crystal; space group; case; experiment; theory; remark; result
Bi2MnGeTe5; P3m1; -; -; LDA (VWN); -; max. atomic spin moment m_s 4.258 μB
CuCrO2; C2/m; -; CuCrO2 (R-3m): ordered moment 2.8 μB (single crystal, for Cr, 5 K, neutron diffraction); mBJ; -; max. atomic spin moment m_s 2.716 μB
LuCoF6; P42/mcm; -; -; DFT-r2SCAN; -; max. atomic spin moment m_s 3.260 μB
Co4Zr3Ge6; I4/mmm; -; -; DFT-PBE; -; max. atomic spin moment m_s 0.000 μB
EuCu2P4; Fddd; -; -; PBE+U; -; max. atomic spin moment m_s 6.730 μB
trigonal FePO4; -; -; FePO4 (Pnma): ordered moment 4.15 μB (for Fe, at 2 K, by neutron diffraction, on a powder); SCAN; not the ground state; max. atomic spin moment m_s 4.108 μB
Li12ReMoN8; P-4m2; -; -; DFT-PBEsol; doubtful; max. atomic spin moment m_s 0.511 μB
Ag4Mn2O5; Fddd; -; -; PBE+U; -; max. atomic spin moment m_s 3.860 μB
Ba2CuS3; P-6; at 6 GPa; -; DFT-PBE; -; max. atomic spin moment m_s 0.289 μB
VNiI2F; C2/m; -; -; DFT-r2SCAN; -; max. atomic spin moment m_s 2.088 μB
Cr2Te3; R-3; +3.6% uniaxial strain along [0001]; unstrained Cr2Te3 (trigonal, Cr-deficient NiAs-type, P-31c): ordered moment 2.6 μB (for Cr, neutron diffraction); DFT-PBEsol; -; "max. atomic spin moment m_s 2.809 μB; strain energy 3.946 meV per atom; axial stress under uniaxial loading (tensile positive) 1.490 GPa"
orthorhombic Ca3Mn2O7; Cmc21; -1.5% uniaxial strain along [001]; -; mBJ; -; max. atomic spin moment m_s 2.503 μB